SevenNet-l3i5 (machine-learned potential) run on beta-sodium disulfide in P63/mmc, #194, at 4 GPa finished: average volume per atom = 19.9 A^3/atom; vs lab value: NaS (R-3m) at ambient pressure: volume = 26.23 Å³/atom (diffraction)
rev-vdW-DF2 run on cubic potassium bismuthide finished: average volume per atom = 40.6 A^3/atom; vs lab value: K3Bi (P63/mmc): volume = 45.17 Å³/atom (diffraction)
PBEsol run on Mn3Se2Te in P3m1, #156 finished: average volume per atom = 22.7 A^3/atom
CHGNet 0.3.0 (machine-learned potential) run on HgGaSn2O6 in R3, #146, +3% biaxial strain in the (0001) plane finished: average volume per atom = 13.1 A^3/atom
PET-MAD-S 1.6 (machine-learned potential) run on cubic Laves phase NaAu2 finished: average volume per atom = 20.3 A^3/atom; vs lab value: volume = 20.16 Å³/atom (diffraction)
PBEsol+D3(BJ) run on InAl3O6 in R3, #146, -1% biaxial strain in the (0001) plane finished: average volume per atom = 9.3 A^3/atom
PET-OMat-S (machine-learned potential) run on LaYGa2O6 in P4/mmm, at 6 GPa finished: average volume per atom = 11.3 A^3/atom
PBE run on CsCl-type IrAl finished: average volume per atom = 13.7 A^3/atom
MACE-MPA-0 (machine-learned potential) run on WTaCAl in R3m, #160 finished: average volume per atom = 14.2 A^3/atom
PBEsol run on ditungsten boride (W2B) in I4/mcm, #140 finished: average volume per atom = 12.2 A^3/atom; vs lab value: volume = 12.26 Å³/atom (diffraction)
SevenNet-0 (machine-learned potential) run on Mg4CdZnO6 in P-3m1, -2% uniaxial strain along [11-20] finished: average volume per atom = 10.3 A^3/atom
EAM (force field) run on B2 nitinol in Pm-3m, #221 finished: average volume per atom = 14.2 A^3/atom; vs lab value: TiNi (P21/m): volume = 13.64 Å³/atom (diffraction)
PBE run on PtCu3 in Pm-3m, #221, at 5 GPa finished: average volume per atom = 12.6 A^3/atom
r2SCAN+SOC run on In4PN3 in P-43m finished: average volume per atom = 17.8 A^3/atom
optB88-vdW run on MoTeSe in P3m1, #156 finished: average volume per atom = 24.2 A^3/atom
PBEsol run on NiSn4 in Ccce, #68 finished: average volume per atom = 22.2 A^3/atom